DFT results

HSE06 hybrid DFT predicts that orthorhombic LiMgBeSi$_2$B$_{11}$ (Cmc2$_1$, no. 36) has a calculated band gap of 1.98 eV.

r2SCAN+rVV10 gives tetragonal K$_2$Cd$_2$AsI$_3$ (P$\bar{4}$m2, no. 115) a calculated band gap of 1.41 eV.

HSE06 hybrid DFT gives cubic Bi$_{12}$SnO$_{20}$ (I23, no. 197) a calculated band gap of 3.51 eV. When it is measured, the band gap is 2.86 eV (powder, 295 K, diffuse reflectance).

HSEsol predicts that tetragonal GdAg$_8$Hg$_{16}$Ga$_7$S$_{32}$ (P$\bar{4}$2m, no. 111) has a calculated band gap of 1.21 eV.

HSE06 hybrid DFT gives trigonal BeSi$_4$Te (P3m1, no. 156) a calculated band gap of 0.93 eV.

HSE06 hybrid DFT gives monoclinic K$_3$SbO$_4$ (P2/c, no. 13) a calculated band gap of 3.72 eV.

HSE06 hybrid DFT gives monoclinic Hf$_5$W$_3$O$_{19}$ (C2, no. 5) a calculated band gap of 3.82 eV.

DD-RSH-CAM with spin-orbit coupling gives Sr23HgSi8O40 (P2) a calculated band gap of 5.99 eV.